DFT results

Sn4AsF4Cl (Cm) by rev-vdW-DF2 => calculated min. direct gap 0.572 eV
cubic lithium zinc phosphide (F$\bar{4}$3m), -0.5% uniaxial strain along [001] by PBEsol (remark: without LO-TO splitting) => top zone-centre optical mode 384 cm-1; vs experiment: unstrained LiZnP (F-43m): highest zone-centre phonon = 363 cm⁻¹ (Raman scattering)
monoclinic In$_2$GaAlO$_6$ (Cm) by MACE-MPA-0 (machine-learned potential) => atomic volume 12.0 Å3/atom
hexagonal BaSrZr$_2$Te$_6$ (P$\bar{6}$m2) by PET-OMat-S (machine-learned potential) => heat of formation -1.10 eV/atom
tetragonal Be$_3$CdO$_4$ (I$\bar{4}$2m), on the lattice of Be3ZnO4 by PBE+D3(BJ) => calculated min. direct gap 3.423 eV
rhombohedral In$_4$AlSb$_5$ (R3m) by SevenNet-l3i5 (machine-learned potential) (remark: without LO-TO splitting) => top zone-centre optical mode 255 cm-1
NbMoS4 (P2/m) by GFN1-xTB (tight binding) (remark: without LO-TO splitting) => top zone-centre optical mode 371 cm-1
orthorhombic Zr$_2$VRu$_3$Si$_3$ (Amm2) by PBE => calculated band gap E$_g$ 0.00 eV
tetragonal Pb$_2$SeTe (P$\bar{4}$m2) by PBE+D3(BJ) => atomic volume 43.5 Å3/atom
zinc-blende InSb (F-43m) by SCAN (remark: doubtful: it includes the strain energy of another functional's geometry) => heat of formation -0.19 eV/atom; vs experiment: formation enthalpy = -30.5 kJ/mol
Ga5AlP6 (P3m1), +6.75% shear strain between [0001] and [1-100] by GFN1-xTB (tight binding) => E$_{strained}$ − E$_{unstrained}$ 10.18 meV per atom, shear stress σ$_s$ 2.135 GPa
alpha-germanium(II) sulfide, +2% uniaxial strain along [010] by r²SCAN => calculated min. direct gap 1.499 eV; vs experiment: unstrained GeS (Pnma): smallest direct gap = 1.59 eV (single crystal, 295 K, photoreflectance)